At the DFT-r2SCAN level, PtAsCu₆ (Fm3̄m) shows a bulk modulus B0 of 162 GPa. According to PET-OMat-S (machine-learned potential), NiRuV₂Si₂ (R3m) has a bulk modulus B0 of 162 GPa. According to PBE+D3, β-LiPb (Pm-3m) has a bulk modulus B0 of 37 GPa. According to PET-OMAD-S (machine-learned potential), InYN₂ (P3m1) has a bulk modulus B0 of 118 GPa. At the DFT-PBEsol level, MgBaGe (F4̄3m) shows a bulk modulus B0 of 34 GPa. According to DFT-PBEsol, B2 W₀.₅Mo₀.₅ (relaxed from the CsCl structure type) has a bulk modulus B0 of 301 GPa. According to SevenNet-l3i5 (machine-learned potential), HfZrTiN3 (P3m1) has a bulk modulus B0 of 255 GPa. According to GFN1-xTB (tight binding), ordered Si₀.₅Sn₀.₅ (P6₃mc) has a bulk modulus B0 of 64 GPa. At the PET-MAD-S 1.6 (machine-learned potential) level, PbTlMg₁₀ (C2) shows a bulk modulus B0 of 40 GPa. According to PBEsol+SOC, PbFCl-type LaOI (P4/nmm) (remark: doubtful: it relaxed to a cell whose proportions differ from the given one's by over 8%) has a bulk modulus B0 of 23 GPa. According to MACE-MPA-0 (machine-learned potential), Sn₂CdO₅ (Cmcm) has a bulk modulus B0 of 130 GPa. According to DFT-PBEsol, CoAs (P6₃mc) has a bulk modulus B0 of 127 GPa. In experiments on CoAs (MnP-type orthorhombic, Pnma), the bulk modulus is 123 GPa (high-pressure diffraction). According to MACE-MPA-0 (machine-learned potential), VWN2 (P-3m1) has a bulk modulus B0 of 380 GPa. At the MACE-MPA-0 (machine-learned potential) level, Co₂Ir (C2/c) shows a bulk modulus B0 of 239 GPa. At the MACE-MPA-0 (machine-learned potential) level, LiPt₂Fe (P4/mmm) (remark: not the ground state) shows a bulk modulus B0 of 160 GPa. At the PET-OMat-S (machine-learned potential) level, ordered Ge₀.₂₅Si₀.₇₅ (P3m1) shows a bulk modulus B0 of 77 GPa. At the GFN1-xTB (tight binding) level, Ti (Fm-3m) shows a bulk modulus B0 of 155 GPa. As measured, Ti (α, P63/mmc) has a bulk modulus of 108.4 GPa. At the rigid-ion Morse (force field) level, BaGe₂O₅ (P1̄) shows a bulk modulus B0 of 100 GPa. At the PBE+D3(BJ) level, BiTeF (P6₃mc) shows a bulk modulus B0 of 34 GPa. At the DFT-PBEsol level, BiCuLi (F4̄3m) shows a bulk modulus B0 of 50 GPa. According to PET-OMat-S (machine-learned potential), Al₄MoTi (Amm2) has a bulk modulus B0 of 118 GPa. At the PBE+D3(BJ) level, ordered AlSe₀.₇₅S₀.₂₅ (P3m1) shows a bulk modulus B0 of 31 GPa. According to PET-OMAD-S+D3(BJ) (machine-learned potential), B₂AlSb₃ (C222₁) has a bulk modulus B0 of 83 GPa. At the SevenNet-0 (machine-learned potential) level, TiNbN₂ (P4/mmm) shows a bulk modulus B0 of 293 GPa.